Computed values

r²SCAN run on NaCl-type indium monoarsenide, under 1 GPa pressure finished: lattice constant a = 5.661 Å, density = 6.947 g/cm³, mean distance to the nearest neighbour = 2.830 Å, shortest distance from As to its first shell of neighbours = 2.830 Å, longest distance from As to its first shell of neighbours = 2.830 Å, change in volume = -1.334 %; vs measured: InAs (F-43m) at ambient pressure: density 5.5 g/cm³ (solid at its melting point)
PBEsol run on Ir6CoNi (space group C2/m), parallel spins finished: volume = 13.2 Å³/atom
HSE06 run on Ba2CoZnO2S2 (space group P3m1), (0001) plane strained biaxially by +3.6%, remaining dimensions unchanged finished: net moment = 0.38 μB/atom
HSE06 run on BaAgCuAs2 (space group P4/nmm) finished: density of states within about 0.2 eV of the Fermi level = 0.345 states/eV per atom
PET-OMat-S (machine-learned potential) run on WCrPd6 (space group Pmm2) finished: elastic Debye temperature = 325.6 K
MACE-MPA-0 (machine-learned potential) run on Pt3Mg (space group I4/mmm) finished: energy of formation = -0.50 eV/atom; vs measured: Pt3Mg (Pm-3m): formation enthalpy -178 kJ/mol, or -0.461 eV per atom (at 298 K, by solution calorimetry)
SOGGA run on BaSrCo4P8 (space group P4/mmm), under 3 GPa pressure finished: calculated band gap = 0.00 eV
vdW-DF-cx run on lead metastannate (space group I4/mcm), (001) plane strained biaxially by +1.5%, remaining dimensions unchanged finished: calculated band gap = 1.33 eV; vs measured: unstrained PbSnO3 (Fd-3m): band gap 2.8 eV (powder, UV-vis diffuse reflectance)